GeSi2 (C2/c), -1.2% biaxial strain in the (001) plane
functional: PET-OMAD-S (machine-learned potential)
total energy per atom referenced to zero strain: 3.575 meV/atom
average in-plane stress (tensile positive): -2.315 GPa

Ag3Cl2Br (I4/mmm, tetragonal)
functional: PBEsol
E_f: -0.41 eV atom⁻¹

TaMnCoAl (F-43m, cubic), +0.75% strain applied along the [110] axis
functional: PW91
volume per atom: 13.2 Å³ per atom

NdFeS3 (Pm-3m, cubic)
functional: PET-OMat-S (machine-learned potential)
E_f: -0.91 eV atom⁻¹

fluorite-type PtAl2 (Fm-3m, cubic)
functional: PBEsol
density of states within about 0.2 eV of the Fermi energy: 0.395 states/eV per atom
avg. Fermi velocity vF: 9.854 10⁵ m/s

Cd3HgSTe3 (Imm2)
functional: r²SCAN
remark: doubtful: it includes the strain energy of another functional's geometry
ΔE relative to the R3m configuration: 0.098 meV/atom

LaScO3 (C2/m, monoclinic), under biaxial strain of -1.5% in the (100) plane
functional: PBEsol
volume per atom: 15.7 Å³ per atom
experiment: unstrained LaScO3 (Pnma): volume 13.31 Å³/atom (diffraction)

CdTe, under biaxial strain of +3% in the (111) plane, other dimensions fixed
functional: PBEsol
total energy per atom referenced to zero strain: 16.58 meV/atom
average in-plane stress (tensile positive): 2.561 GPa